DFT results

Formula  Space group  System  Theory  Frequency of the softest zone-centre optic mode with a machine-learning interatomic potential (negative when imaginary) [cm^-1]  ω_max(Γ) (MLIP, no LO-TO splitting) [cm^-1]  Lowest vibrational wavenumber among modes that double the unit cell (machine-learned force field, negative when imaginary) [cm^-1]  Largest imaginary phonon frequency from a machine-learning potential (given as negative, 0 if none) [cm^-1]  Highest phonon wavenumber calculated with a machine-learning force field [cm^-1]  Average vibrational frequency calculated with a machine-learned force field [cm^-1]  observed
indium sulfide  Cm  element: In  PET-MAD, harmonic, on a structure that the potential relaxed and DFT didn't  31  359  17  0  369  190  In2S3 (tetragonal defect spinel, I41/amd): highest zone-centre phonon 367 cm⁻¹ (Raman scattering)